{"formula": "Hf3O8Zr", "sg": "No. 10", "case": "neutral Hf-site vacancy (VHf) (site 2 of 2), 24-atom host supercell", "xc": "DFT-HSE06", "calculated largest gap near E_F [eV]": 2.941, "calculated energy separation between the highest filled and lowest empty states [eV]": 0.000, "net μ_spin per cell [μ_B]": 4, "largest on-site spin moment [μ_B]": 0.678}
{"formula": "(11-20)-oriented HMoNTi surface", "sg": "No. 160", "case": "film thickness 4.4 Å", "xc": "PET-OMat-S (machine-learned potential)", "surface formation energy [J/m²]": 2.15}
{"formula": "CdHg4Te5", "sg": "No. 8", "case": "S replacing Te (STe) (site 4 of 5), 1 out of 15", "xc": "DFT (LDA)", "calculated energy separation between the highest filled and lowest empty states [eV]": 0.000}
{"formula": "hexagonal close-packed Li", "xc": "DFT-r2SCAN", "mean density of states in a window of roughly ±0.2 eV centred on E_F [states/eV per atom]": 0.453, "mean Fermi velocity ⟨v_F⟩ [10⁵ m/s]": 8.702}
{"formula": "(11-20)-oriented FNSr2 surface", "sg": "No. 166", "case": "film thickness 7.6 Å", "xc": "AM05", "remark": "doubtful: the pseudopotential, basis or grid may have caused an error", "E_vac − E_CBM [eV]": 0.41}
{"formula": "Al6TiW", "sg": "No. 12", "case": "neutral W on the Al site (WAl) (next to 8 Al, 1 Ti and 3 W), 24-atom host supercell", "xc": "DFT-r2SCAN", "mean density of states in a window of roughly ±0.4 eV centred on E_F [states/eV per atom]": 0.447}
{"formula": "Al2SSe", "sg": "No. 187", "xc": "DFT (LDA)", "CBM effective mass [m₀]": 0.49}
{"formula": "Sc2Ge2S5", "sg": "P-3m1", "xc": "DFT-HSE06", "calculated bandgap energy [eV]": 1.37}
{"formula": "(110)-oriented CdTe surface", "case": "film thickness 7.0 Å", "xc": "PBE0@PBE", "ionization potential [eV]": 6.13, "expt.": "ionisation energy 5.8 eV ((110) face)"}
{"formula": "(010)-oriented AsCoCuGa surface", "sg": "No. 31", "case": "film thickness 11.5 Å", "xc": "DFT-PBE", "surface formation energy [J/m²]": 1.48}
{"formula": "(001)-oriented GePtRuSi surface", "sg": "No. 4", "case": "film thickness 14.7 Å", "xc": "DFT-PBE", "surface formation energy [J/m²]": 1.07}
{"formula": "(001)-oriented Al2CuTi3 surface", "sg": "No. 10", "case": "film thickness 13.6 Å", "xc": "DFT-PBE", "mean density of states in a window of roughly ±0.2 eV centred on E_F [states/eV per atom]": 0.925, "spin polarisation in the vicinity of the Fermi level [%]": 5.90, "largest on-site spin moment [μ_B]": 0.631}
{"formula": "Ni", "sg": "Fm-3m", "case": "(001) surface, 13.9 Å film", "xc": "EAM (force field)", "surface formation energy [J/m²]": 1.57, "expt.": "Ni (Fm-3m): mean surface energy 2.28 J/m²"}
{"formula": "willemite-II N4Si3", "xc": "DFT-PBEsol", "calculated largest gap near E_F [eV]": 3.963, "calculated energy separation between the highest filled and lowest empty states [eV]": 3.963, "expt.": "N4Si3 (amorphous): band gap 5.0 eV (298 K)"}
{"formula": "GeSi2O6", "sg": "C2", "case": "neutral O vacancy (site 2 of 3), 36-atom cell", "xc": "DFT-r2SCAN", "calculated largest gap near E_F [eV]": 4.690, "calculated energy separation between the highest filled and lowest empty states [eV]": 4.690}
{"formula": "C2MoW", "sg": "No. 25", "case": "N replacing C (NC) (next to 2 Mo and 4 W), 1 out of 16", "xc": "DFT-PBEsol", "mean density of states in a window of roughly ±0.4 eV centred on E_F [states/eV per atom]": 0.154}
{"formula": "S3Se5Sn4", "sg": "No. 1", "xc": "DFT-PBEsol", "formation energy [eV/atom]": -0.28}
{"formula": "In2P2Sr", "sg": "No. 194", "case": "neutral In on the Sr site (InSr), 30-atom host supercell", "xc": "DFT (LDA)", "remark": "doubtful", "net μ_spin per cell [μ_B]": 0.000, "largest on-site spin moment [μ_B]": 0.000}
{"formula": "(11-20)-oriented CMoTi surface", "sg": "No. 156", "case": "film thickness 6.0 Å", "xc": "DFT-PBE", "vacuum work function [eV]": 3.52}
{"formula": "GeHSn", "case": "two-dimensional crystal", "xc": "DFT-PBE", "mean density of states in a window of roughly ±0.2 eV centred on E_F [states/eV per atom]": 0.049}
{"formula": "(100)-oriented AgCuIn4 surface", "sg": "No. 97", "case": "film thickness 13.8 Å", "xc": "DFT-r2SCAN", "vacuum work function [eV]": 4.07}
{"formula": "(010)-oriented Mo2NbTaW2 surface", "sg": "No. 38", "case": "film thickness 4.5 Å", "xc": "DFT-PBEsol", "vacuum work function [eV]": 4.63}
{"formula": "S5Se3Sn4", "sg": "No. 8", "xc": "DFT-PBEsol", "volume [Å³/atom]": 24.4}
{"formula": "(100)-oriented As4In5P surface", "sg": "No. 119", "case": "film thickness 8.7 Å", "xc": "DFT-r2SCAN", "E_vac − E_CBM [eV]": 4.07}